{"compound": "Mg3CoF8", "space_group": "C2/m", "method": "DFT-r2SCAN", "formation energy from the elements [eV atom⁻¹]": -3.48}
{"compound": "BaCa₂Br₆", "space_group": "P3̄1m", "method": "HSEsol", "theoretical VBM–CBM gap [eV]": 5.74}
{"compound": "Ni₁₁AsSi₄", "space_group": "Ama2", "system": "long dopant–dopant distance", "method": "DFT (LDA)", "density of states within about 0.4 eV of the Fermi energy [states/eV per atom]": 0.661}
{"compound": "RhCu₅(101̄0) surface", "space_group": "R32", "system": "thickness t = 3.8 Å", "method": "DFT-r2SCAN", "⟨dNN⟩ [Å]": 2.432, "extent of the slab's atomic coordinates along the surface normal [Å]": 2.472, "min. internuclear distance [Å]": 2.362}
{"compound": "Rb₂HgO₂(110) surface", "space_group": "I4/mmm", "system": "thickness t = 5.8 Å", "method": "DFT (LDA)", "ionization potential (IP) [eV]": 4.06}
{"compound": "Ba₂IrO₄", "space_group": "P4/mmm", "method": "DFT-HSE06", "remark": "not the ground state", "theoretical width of the largest electronic gap close to EF [eV]": 1.687, "theoretical occupied-unoccupied gap [eV]": 1.687, "maximum local spin moment [Bohr magnetons]": 1.425, "observed": "Ba2IrO4 (I4/mmm): band gap 0.11 eV (film, 295 K, optical absorption edge), ordered moment 0.34 μB (for Ir, muon spin rotation)"}
{"compound": "V₇Ge(100) surface", "space_group": "I4/mmm", "system": "thickness t = 6.3 Å", "method": "DFT-r2SCAN", "surface formation energy [J/m²]": 2.58}
{"compound": "ordered Zr₀.₇₅Ti₀.₂₅NiGe", "space_group": "P4̄3m", "method": "DFT-PBEsol", "formation energy from the elements [eV atom⁻¹]": -0.81}